Within DFT-HSE06, Y₂LuScO₆ (R3, rhombohedral) is found to have a calculated VBM–CBM gap of 6.2 eV.
Within DFT (LDA), SnGe(100) surface (Fmmm, orthorhombic) (5.5 Å film) is found to have a calculated VBM–CBM gap of 0.0 eV.
Within PBE0@PBE, SnPb₃O₄ (I4mm, tetragonal) is found to have a calculated VBM–CBM gap of 2.3 eV.
Within DFT (LDA), Ta₅VC₆(100) surface (C2/m, monoclinic) (6.6 Å film) is found to have a calculated VBM–CBM gap of 0.0 eV.
Within DFT-r2SCAN, germanium(IV) sulfide-II(110) surface (7.9 Å film) is found to have a calculated VBM–CBM gap of 2.3 eV. Measurements on bulk GeS2 (amorphous) find an optical gap of 3.07 eV (298 K, Tauc gap).
Within HSE06@PBE, an atomically thin sheet of CdCl₂ (cadmium(II) chloride) (R3̄m, rhombohedral) (2 layers) is found to have a calculated VBM–CBM gap of 5.0 eV. Measurements on bulk CdCl2 (R-3m) find a band gap of 6.4 eV (single crystal, near-normal-incidence reflectance).
Within DFT-PBEsol, AgNiCuAl(110) surface (P4mm, tetragonal) (8.2 Å film) is found to have a calculated VBM–CBM gap of 0.0 eV.
Within r²SCANh, Mg2Cd2ZnHg3Te8 (Cm) is found to have a calculated VBM–CBM gap of 1.4 eV.
Within DFT-PBE, BiSbTe₃ (R3m, rhombohedral) (remark: doubtful: the gap is so narrow that the bands may be crossed or inverted) is found to have a calculated VBM–CBM gap of 0.1 eV.
CuGaSeTe(010) surface (Cc, monoclinic) (8.3 Å film) was studied in RPBE, where its calculated VBM–CBM gap equals 1.2 eV. Measurements on CuGaSeTe (I-42d) find a band gap of 1.4 eV (film, optical transmittance and reflectance).
Within PW91, an atomically thin sheet of MoS₂ (molybdenum(IV) sulfide) is found to have a calculated VBM–CBM gap of 1.7 eV.
Within HSEsol, a (110)-oriented surface of HgTe (mercuric telluride) (F4̄3m, cubic) (7.1 Å film) is found to have a calculated VBM–CBM gap of 1.3 eV. In the lab, bulk HgTe (zincblende, F-43m) shows a band gap of 0.0 eV (298 K, zero-gap, direct).
The (110) surface of chalcopyrite CdGeAs2 (I-42d) (4.2 Å film) was studied in PBEsol+D3(BJ), where its calculated VBM–CBM gap equals 0.9 eV. When bulk CdGeAs2 (I-42d) is measured, the band gap is 0.52 eV (298 K).
TlBiSeTe (R3m, rhombohedral) was studied in optB88-vdW, where its calculated VBM–CBM gap equals 0.2 eV.
MgZnO₂(112̄0) surface (P3m1, trigonal) (8.2 Å film) was studied in DFT-PBEsol, where its calculated VBM–CBM gap equals 1.9 eV. Measurements on Mg0.5Zn0.5O (alloy) find a band gap of 4.5 eV (film).
A (0001)-oriented film of Cu₃Sn (about 9 Å thick, with Au for the outermost Sn) was studied in DFT (LDA), where its calculated VBM–CBM gap equals 0.0 eV.
SiO₂ (silicon dioxide) (Fd3̄m, cubic) was studied in DFT (LDA), where its calculated VBM–CBM gap equals 6.0 eV. Measurements on SiO2 (phase not stated) find a band gap of 9.0 eV (300 K).
Within DFT (LDA), Sc₃BSn (Pm3̄m, cubic) is found to have a calculated VBM–CBM gap of 0.0 eV.
The (10-11) surface of 1T-NiTe2 (P-3m1) (11.1 Å film) was studied in MS2, where its calculated VBM–CBM gap equals 0.0 eV. Experimentally, bulk NiTe2 (P-3m1) has a band gap of 0 eV (a metal, no gap).
HfZr₃Se₈ (C222, orthorhombic) was studied in GFN1-xTB (tight binding), where its calculated VBM–CBM gap equals 0.5 eV.
TlScF₄ (P4/mmm, tetragonal) was studied in DFT-PBEsol, where its calculated VBM–CBM gap equals 4.4 eV.
Within DFT-PBE, Al₂InGaO₆ (R3, rhombohedral) is found to have a calculated VBM–CBM gap of 3.2 eV.
Within DFT-r2SCAN, α-GeSe (Pnma) is found to have a calculated VBM–CBM gap of 0.8 eV. Measurements on it find a band gap of 1.13 eV (single crystal, room-temperature absorption).
Within DFT-PBEsol, In₂NSb(112̄0) surface (R3m, rhombohedral) (5.8 Å film) is found to have a calculated VBM–CBM gap of 0.0 eV.